Calculated properties

Q: What does r2SCAN+rVV10 give for antifluorite K2Te?
A: The cell volume per atom is 45 Å^3/atom.
Measurements on it find a volume of 45.15 Å³/atom (diffraction).

Task: estimate the DFT-r2SCAN result for ZnCaSrO3 (space group Cmcm).
Answer: cell volume per atom 15 Å^3/atom

Q: What does r2SCAN+rVV10 give for Se2Br2 (space group Aea2)?
A: The cell volume per atom is 32 Å^3/atom.
In experiments on it, the volume is 31.48 Å³/atom (diffraction).

Task: estimate the r2SCAN+rVV10 result for rock-salt ThN (space group Fm-3m).
Answer: cell volume per atom 17 Å^3/atom
Experimentally, ThN (Fm-3m) has a volume of 17.07 Å³/atom (diffraction).

Task: estimate the DFT-r2SCAN result for SrLaTi2O6 (space group I-42m).
Answer: cell volume per atom 12 Å^3/atom

Q: What does DFT-r2SCAN give for Sn9Cu8NiMg9 (space group I-4m2)?
A: The cell volume per atom is 20 Å^3/atom.

Q: What does r2SCAN+rVV10 give for AlCa2SiI (space group R3m)?
A: The cell volume per atom is 27 Å^3/atom.

Q: What does DFT-r2SCAN give for IrLaH3 (space group Cmcm) (without spin polarization)?
A: The cell volume per atom is 12 Å^3/atom.